With HSE06, we obtain for cubic Cs3SO4Cl (P-43m) a density of 3.401 g/cm³, a mean distance to the nearest neighbour of 2.243 Å, a lattice constant a of 6.374 Å and a mean distance from the Cl site to its 6 nearest neighbours of 3.187 Å.

With HISS, we obtain for tetragonal Ba4Zr3O10 (I4/mmm) an elastic constant C33 of 260.0 GPa, an elastic constant C44 of 67.82 GPa, a Poisson's ratio (Hill average) of 0.263, a longitudinal speed of sound in a polycrystal of 6.453 km/s, a transverse speed of sound in a polycrystal of 3.661 km/s and an elastic Debye temperature of 486.4 K.

Calculations on SrGeSe2 (Cm) with LDA yield a volume of 26 Å³/atom.

With PBEsol+DMFT, we obtain for tetragonal TaNiGa (I4mm) a largest lasting moment of a d shell in the paramagnet of 0.054 μB, a largest instantaneous moment of a d shell of 1.017 μB and a mass enhancement of the quasiparticles of 1.155.

Calculations on triclinic CdAl2Se3Te (P1) with r2SCAN yield a highest zone-centre vibration of the computed cell of 363.9 cm⁻¹.

Calculations on rhombohedral Cd3Mg2S4Te (R3m) with PET-OMat-S+D3(BJ) (machine-learned potential) yield an elastic constant C44 of 12.67 GPa, a Poisson's ratio (Hill average) of 0.367, a longitudinal speed of sound in a polycrystal of 4.219 km/s, a transverse speed of sound in a polycrystal of 1.936 km/s and an elastic Debye temperature of 219.6 K.

Calculations on monoclinic Cu2In2S3Te (C2) ([100]–[010] shear strain: +1.2%) with M05-2X yield a calculated smallest direct gap of 3.573 eV.

With r2SCAN, we obtain for rhombohedral BaMgTl2Cl6 (R-3) a hole mass (harmonic mean over directions) of 2.005 m_e.

Calculations on MgCd2Cl6 (C2/m) with HSE06+D3(BJ) yield a volume of 24 Å³/atom.

With PBEsol, we obtain for LaMgGa2Al (I-4m2) a formation energy of -0.5 eV/atom.

With PBEsol, we obtain for rhombohedral ordered MgSe0.25Te0.75 (R3m) a calculated band gap of 1.9 eV.

Calculations on rhombohedral ordered Mg0.5Cd0.5S (R3m) (+1.5% (0001) biaxial strain) with r2SCAN yield a lattice constant a of 4.141 Å, a lattice constant c of 19.72 Å, a density of 3.417 g/cm³, a mean distance to the nearest neighbour of 2.482 Å, a shortest distance from Mg to its first shell of neighbours of 2.445 Å and a longest distance from Mg to its first shell of neighbours of 2.491 Å.

With MACE-MPA-0 (machine-learned potential), we obtain for trigonal Cu4SSeTe2 (P3m1) (remark: without LO-TO splitting) a highest zone-center phonon of 251 cm-1.

Calculations on tetragonal Sc3MgAg2 (P4/mmm) with PBEsol yield a volume of 20 Å³/atom.

With r2SCAN, we obtain for cristobalite-type aluminum orthophosphate (I-4) (-1% (001) biaxial strain) a volume of 15 Å³/atom. Experiment gives unstrained AlPO4 (P3121) a volume of 12.89 Å³/atom (diffraction).

With PET-OMat-S (machine-learned potential), we obtain for orthorhombic Cs4Cu3Ag (Pmm2) a volume of 41 Å³/atom.

Calculations on triclinic Ga2IClBr4 (P1) with HSE06+D3(BJ) (remark: without LO-TO splitting) yield a highest zone-center phonon of 270 cm-1.

Calculations on MgLu3O (Pm-3m) with HISS yield a volume of 21 Å³/atom.

With r2SCAN, we obtain for orthorhombic MnGa (Cmcm) ([100]–[010] shear strain: +3.6%) a magnetic moment of 1.7 μB/atom.

With TM, we obtain for zinc-blende beryllium telluride (+1.5% biaxial (111) strain at constant perpendicular cell length) a calculated band gap of 1.9 eV. Measurements on unstrained BeTe (F-43m) find a band gap of 2.8 eV.

With r2SCAN, we obtain for orthorhombic La2RhPtGa6 (Amm2) a volume of 20 Å³/atom.

With PBEsol, we obtain for Rb2PbCd2Te4 (C2/m) a volume of 36 Å³/atom.

With GW (G0W0@HSE06), we obtain for Pb2SbAsO4I2 (Amm2) a calculated band gap of 3.0 eV.

With mBEEF, we obtain for orthorhombic YTi3 (Cmcm) (using the ScTi3 cell parameters) a calculated band gap of 0.0 eV.

Calculations on tetragonal calcium thioaluminate (I422) with r2SCAN yield a volume of 22 Å³/atom.

With PBEsol, we obtain for Ga3BN2P2 (P3m1) (on the lattice of Al3BN2P2) a density of states within about 0.2 eV of the Fermi level of 0.060 states/eV per atom.

Calculations on hexagonal LaPt3Cu2 (P6/mmm) with r²SCAN+rVV10 yield a volume of 17 Å³/atom.

Calculations on tetragonal AgPt (P4/nmm) (superlattice with a 4 + 4 repeat) with r2SCAN yield a density of states within about 0.4 eV of the Fermi level of 0.759 states/eV per atom.

Calculations on BaZnO2 (P3121) (-2% uniaxial strain along [1-100]) with Hartree-Fock yield a calculated band gap of 11.6 eV.

With HSE06, we obtain for rhombohedral AgIn2BiI6 (R3) a volume of 42 Å³/atom.

Calculations on monoclinic Cs2BaCa2Se4 (C2/m) with DD-r²SCANH yield a calculated band gap of 3.9 eV.

With LDA, we obtain for monoclinic diindium pentatelluride (C2/m) an electron effective mass of 0.28 m_e.